{"compound": "Mn2VO5", "space_group": "C2/c", "method": "PBE+U", "remark": "the magnetic order is undecided", "maximum on-site magnetic moment [Bohr magnetons]": 4.14, "saturation magnetization [T]": 0.00, "E(lowest non-FM order) − E(FM) [meV per magnetic atom]": -1}
{"compound": "Na2CoO3", "space_group": "Fddd", "method": "r2SCAN meta-GGA", "maximum on-site magnetic moment [Bohr magnetons]": 0.83, "saturation magnetization [T]": 0.00, "E(lowest non-FM order) − E(FM) [meV per magnetic atom]": -14}
{"compound": "CsCuP2S6", "space_group": "C2", "method": "r²SCAN+rVV10", "net spin moment [μB/atom]": 0.00}
{"compound": "Ca2Ni3Ru3B4", "space_group": "P6/mmm", "method": "r2SCAN meta-GGA", "mass per unit volume [g/cm3]": 6.89, "E_coh [eV atom⁻¹]": 5.46, "total density of states (TDOS) at EF [per eV per atom]": 0.34}
{"compound": "Tl2Cd3Se4", "space_group": "P-4m2", "method": "r²SCAN+rVV10", "theoretical band gap [eV]": 1.45}
{"compound": "BeO", "space_group": "Pm-3n", "method": "r2SCAN meta-GGA", "average volume per atom [A^3/atom]": 8.3, "expt.": "BeO (P63mc): volume 6.90 Å³/atom (diffraction)"}
{"compound": "SnGe2Br4", "space_group": "P-3m1", "method": "r²SCAN+rVV10", "average volume per atom [A^3/atom]": 31.5}
{"compound": "CoTeS8", "space_group": "P1", "method": "DFT (PBE)", "formation energy [eV atom⁻¹]": -0.06}